{"formula": "tetragonal SrAl₂PbO₆", "sg": "P4/mmm", "case": "at 1.5 GPa", "xc": "r2SCAN", "volume [Å³/atom]": 10.6}
{"formula": "ferroelectric lithium metaniobate", "case": "-2% uniaxial strain along [11-20]", "xc": "PET-MAD-S 1.6+D3(BJ) (machine-learned potential)", "volume [Å³/atom]": 10.3, "lab value": "unstrained LiNbO3 (R3c): volume = 10.62 Å³/atom (300 K, diffraction)"}